Simulation summary

At the MACE-MPA-0 (machine-learned potential) level, CaAg2Ga in #166 shows a cell volume per atom of 22 Å^3/atom.
At the PBEsol level, CaNiSi2 in #63 shows a cell volume per atom of 17 Å^3/atom.
In experiments on AgInS2 (R-3m), the volume is 19.76 Å³/atom (diffraction). According to r2SCAN, silver indium sulfide (AgInS2) in #12 has a cell volume per atom of 24 Å^3/atom.
Experimentally, CuWO4 (P-1) has a volume of 11.02 Å³/atom (diffraction). At the r2SCAN level, monoclinic wolframite-type CuWO4 in P2/c (remark: not the ground state) shows a cell volume per atom of 11 Å^3/atom.
According to PBEsol, Ta5VPt2 in #115 has a cell volume per atom of 16 Å^3/atom.
At the rMS-RPBEl level, Ti12Al6C5N in P-31m shows a cell volume per atom of 14 Å^3/atom.
According to PBEsol, ordered AgZnAl0.25Ga0.75Te3 in #1 has a cell volume per atom of 29 Å^3/atom.
At the r²SCAN0 level, ordered In0.5Ga0.5P0.5As0.5 in #17 shows a cell volume per atom of 24 Å^3/atom.
According to MACE-MPA-0 (machine-learned potential), Hf2TiSiGe in #8 has a cell volume per atom of 18 Å^3/atom.
In experiments on Ba2Ag2CoO2Se2 (I4/mmm), the volume is 19.85 Å³/atom (298 K, diffraction). According to SevenNet-0 (machine-learned potential), Ba2Ag2CoO2Se2 in #139 has a cell volume per atom of 21 Å^3/atom.
At the r2SCAN level, Ga3Al2N2P3 in I-4m2 shows a cell volume per atom of 16 Å^3/atom.
According to MACE-MPA-0 (machine-learned potential), ordered Mg0.5Cd0.5S0.75Se0.25 in #38 has a cell volume per atom of 26 Å^3/atom.
At the PBEsol level, TiRh2 in #65 shows a cell volume per atom of 14 Å^3/atom.
According to PBEsol, InCu3Au4Sn4 in #12 has a cell volume per atom of 19 Å^3/atom.
According to PBEsol, CaRhSn2 in #11 has a cell volume per atom of 22 Å^3/atom.
At the r2SCAN level, TiTa2Nb2C4 in #8 shows a cell volume per atom of 12 Å^3/atom.
At the PBEsol level, Ta10Nb3 in #2 shows a cell volume per atom of 18 Å^3/atom.
According to PET-OMat-S (machine-learned potential), Mg3LaY2Ir3 in #38 has a cell volume per atom of 21 Å^3/atom.
According to HSE06, Ga2GeO5 in Cmcm has a cell volume per atom of 11 Å^3/atom.
According to PET-OMat-S (machine-learned potential), IrCo2Ni in #187 has a cell volume per atom of 12 Å^3/atom.
According to PET-OMAD-S (machine-learned potential), Cs2AuCuSeS in #1 has a cell volume per atom of 35 Å^3/atom.
At the PBEsol level, ordered In0.5Ga0.5S0.5Se0.5 in #10 shows a cell volume per atom of 23 Å^3/atom.
According to SevenNet-0 (machine-learned potential), Ba2Al2P2O in #139 (remark: doubtful: it relaxed to a cell whose proportions differ from the given one's by over 8%) has a cell volume per atom of 26 Å^3/atom.
At the HSE06 level, ordered Cd0.4Hg0.4Zn0.2S in #119 shows a cell volume per atom of 24 Å^3/atom.
According to PBEsol, Ti6C5 in #12 has a cell volume per atom of 11 Å^3/atom.
In the lab, HgS (F-43m) shows a volume of 25.05 Å³/atom (diffraction). At the PET-OMat-S+D3(BJ) (machine-learned potential) level, mercury sulfide (HgS) in #62 shows a cell volume per atom of 24 Å^3/atom.
According to r2SCAN, Mg3La3PdIn2 in #189 has a cell volume per atom of 27 Å^3/atom.
According to PET-MAD-S 1.6 (machine-learned potential), Nb5Pd4Au in #123 has a cell volume per atom of 16 Å^3/atom.
According to r²SCAN+D3(BJ)-ATM, LiInI4O12 in P-1 has a cell volume per atom of 15 Å^3/atom.
According to LDA, MnSnS4 in #10 has a cell volume per atom of 18 Å^3/atom.
At the PET-OMat-S (machine-learned potential) level, Ru2CoNiGe4 in #8 shows a cell volume per atom of 14 Å^3/atom.
Experiment gives NbN (P63/mmc) a volume of 10.55 Å³/atom (diffraction). At the r²SCAN+D3(BJ)+SOC level, delta′-NbN in P63/mmc shows a cell volume per atom of 11 Å^3/atom.